Calculated properties

Crystal, Symmetry, System, observed, Functional, Result
Hf₂S₃Se₅Sn₂, Cm, -, -, PBE+D3(BJ), electron effective mass 0.55 m₀
BiNa₄NbO₁₂Ta₂, I4/mmm, -, -, HSE06@PBE, calculated E_gap 2.7 eV
wurtzite cadmium(II) telluride(101̄0) surface, P6₃mc, thickness t = 8.1 Å, "CdTe (wurtzite, P63mc): band gap = 1.53 eV (nanostructure, micro-photoluminescence)", PBE0@PBE, calculated min. direct gap 2.720 eV
AlCuTi₂(110) surface, Pmmm, thickness t = 9.2 Å, -, WC, WF 4.3 eV